## Ruddlesden-Popper O$_{4}$Sr$_{2}$Ti [I4/mmm, tetragonal], +1.5% (110) biaxial strain
rigid-ion Morse (force field) results
remark: without LO-TO splitting
highest-frequency Γ mode without LO–TO splitting: 693 1/cm
observed: unstrained O4Sr2Ti (I4/mmm): highest zone-centre phonon = 578 cm⁻¹ (powder, Raman)

## AgCl$_{6}$Cs$_{2}$Sc [Fm-3m, cubic]
B3PW91 results
theoretical electronic band gap: 5.15 eV